Simulation summary

According to HSE, Zr4C3O (space group Pm-3m, cubic) has a N(E) within ~0.4 eV of E_F of 0.211 states/eV per atom, an isotropic shear modulus μ (Hill approximation) of 185.1 GPa, an isotropic Young's modulus in the Voigt–Reuss–Hill (VRH) scheme of 442.6 GPa, a largest normal-mode wavenumber at the simulation cell's Brillouin-zone center of 551.1 cm-1, a Poisson's ratio ν_H in the Hill approximation of 0.195 and a polycrystalline longitudinal elastic wave velocity v_l of 8.434 km s⁻¹.
At the HSE level, titanite-type CaGe2O5 (space group C2/c) shows a calculated energy gap of 4.6 eV.
According to HSE, KBaBO3 (space group C2/m, monoclinic) has a mean atomic volume of 16 A^3/atom.
At the GGA-PBEsol level, Ru2Al3 (space group P-3m1) (remark: doubtful) shows an intraband plasma frequency ω_p (E ∥ c) of 3.134 eV.
According to PET-OMat-S (machine-learned potential), NaInSe2 (space group R3m) has an E_form of -0.8 eV/atom.
At the WC level, K3GeSe3 (space group C2/m, monoclinic) shows a calculated energy gap of 1.8 eV.
According to AM05, RbBrF2 (space group P63/mmc, hexagonal) (+2% equibiaxial strain in (0001)) has a mean atomic volume of 28 A^3/atom.
According to r²SCAN+D3(BJ)-ATM, Sr6Bi3I2Br (space group C2/m, monoclinic) has a mean atomic volume of 39 A^3/atom.
As measured, KN3 (I4/mcm) has a highest zone-centre phonon of 2002 cm⁻¹ (infrared). According to GGA-PBEsol, potassium nitride (KN3) (space group P4/mmm, tetragonal) (remark: without LO-TO splitting) has a highest optical phonon frequency at Γ of 2179 cm-1.
At the r²SCAN+D4 level, calcium magnesium oxide (Ca2MgO3) (space group P-3m1, trigonal) (remark: without LO-TO splitting) shows a highest optical phonon frequency at Γ of 574 cm-1.
According to GGA-PBEsol, Ti2Ir3Ga intermetallic (space group P4/mmm, tetragonal) has a frequency of the lowest Γ-point optical mode (negative values denote imaginary frequencies) of 85.53 cm-1.
At the PBEsol+DMFT level, TaW2Ti (space group Imm2) shows a long-time d-shell moment in the paramagnet (maximum over sites) of 0.122 Bohr magnetons, a largest instantaneous d-shell moment m_inst of 1.590 Bohr magnetons and a ratio of the quasiparticle effective mass to the band mass of 1.045.
According to r²SCAN, emplectite CuBiS2 (under uniaxial strain of -0.8% in the [001] direction) (remark: without LO-TO splitting) has a highest optical phonon frequency at Γ of 321 cm-1.
According to r²SCAN, scandium indium aluminum nitride (Sc2InAl2N5) (space group R-3m, rhombohedral) (at 8 gigapascals) has a frequency of the lowest Γ-point optical mode (negative values denote imaginary frequencies) of 109.5 cm-1, a directionally averaged lattice thermal conductivity κ_L at 300 K of 16.52 W m-1 K-1, a κ_lat ⊥ c at 300 K of 19.10 W m-1 K-1, a κ_L along the c axis at 300 K of 11.35 W m-1 K-1 and an isotopically pure lattice thermal conductivity κ_pure at 300 K, averaged over x, y and z of 16.53 W m-1 K-1.
According to r²SCAN+rVV10, SnGeO3 (space group R-3) has a frequency of the lowest Γ-point optical mode (negative values denote imaginary frequencies) of 119.4 cm-1.
According to DD-r²SCANH, AlInGaBAs4 (space group Pm) (at 6 GPa) has a calculated direct band gap of 1.127 eV.